Computed values

Bi substituting for Ir (site 2 of 2) in TaIr in Pmma (1 in 12) was studied in HSE06 (remark: doubtful: it includes the strain energy of another functional's geometry), where its substitutional energy equals 3.3 eV.
Within r2SCAN, C_N in Ti₄SiN₂ in Cmcm, No. 63 (1 in 12) is found to have a N(E) within ~0.4 eV of EF of 0.483 states/eV per atom.
Within r2SCAN+D3(BJ)-ATM, neutral V_Al in Al₂TiCl₈ in C2/c, No. 15 (44-atom cell, from the pure elements) (remark: doubtful: it includes the strain energy of another functional's geometry) is found to have a formation enthalpy of 1.5 eV.
Within MN15-L, L12 trinickel aluminide is found to have a N(E) within ~0.4 eV of EF of 0.702 states/eV per atom, a spin polarization P close to the Fermi level of -58.01 % and a largest on-site spin moment of 0.344 μB. As measured, it has an ordered moment of 0.075 μB (cubic Cu3Au type (L1_2), for Ni, magnetisation).
Within r2SCAN+SOC, a neutral Zr vacancy (site 3 of 5) in Hf2Zr5C3N4 in Cm (42-atom cell) is found to have a N(E) within ~0.4 eV of EF of 0.208 states/eV per atom.
Neutral V_Ba (site 1 of 2) in BiFe₂Ba₃O₉ in P3̄m1, No. 164 (30-atom cell) was studied in r2SCAN+rVV10, where its N(E) within ~0.4 eV of EF equals 0.259 states/eV per atom, its spin polarization P close to the Fermi level equals -21.99 %, its total magnetization of the cell equals 13.23 μB and its largest on-site spin moment equals 2.974 μB.
Within r2SCAN+D3(BJ), neutral V_S (site 6 of 10) in Nb₂ZrHf₂S₁₀ in P3m1, No. 156 (45-atom cell, from the pure elements) is found to have a formation enthalpy of 3.9 eV.
Within SOGGA, CeCs₂I₅Br in Cm, No. 8 is found to have a cell volume per atom of 43 A^3/atom.
K₂S₂O₅(010) surface in P2₁/m, No. 11 (6.1 Å film) was studied in vdW-DF2, where its ionization energy equals 6.1 eV.
The (100) surface of Cs2TlVSe4 in I-42m (4.2 Å film) was studied in PBEsol, where its calculated band gap equals 1.6 eV.
O_C in NbHf₃CN₂ in I4mm, No. 107 (1 in 5) was studied in r2SCAN, where its unit cell dimension a equals 4.512 Å, its c-axis lattice parameter equals 9.045 Å, its average bond length at the dopant site (6 nearest neighbors) equals 2.265 Å and its atomic volume change ΔΩ/Ω0 equals -0.570 %.
Neutral V_S (site 2 of 3) in Sn₅S₆Se₄ in P3̄m1, No. 164 (45-atom cell) was studied in HSE06+D3(BJ), where its calculated max. energy gap near EF equals 1.009 eV and its calculated highest occupied to lowest unoccupied eigenvalue gap equals 1.009 eV. Experiment gives undoped SnS1.2Se0.8 (alloy, P-3m1) an optical gap of 1.71 eV (300 K, piezoreflectance).
Fe_Al in Al₄ZnNi in Fddd, No. 70 (1 in 16) was studied in r2SCAN, where its substitutional energy equals 1.3 eV.
Within r2SCAN, the (110) surface of TaW2Mo in P4mm (6.7 Å film) is found to have a WF of 4.8 eV.
Mo10B4AsP in I422 was studied in r2SCAN, where its density equals 9.139 g/cc, its avg. NN distance rNN equals 2.282 Å, its unit cell dimension a equals 6.014 Å, its c-axis lattice parameter equals 11.14 Å, its avg. distance from P to its 10 NNs equals 2.590 Å and its avg. distance from As to its 10 NNs equals 2.633 Å.
Within BEEF-vdW, Ti substituting for Zr (8-fold site) in ZrNiCuAl in P-6m2 (1 in 8) (remark: doubtful: it includes the strain energy of another functional's geometry) is found to have a substitutional energy of 0.5 eV.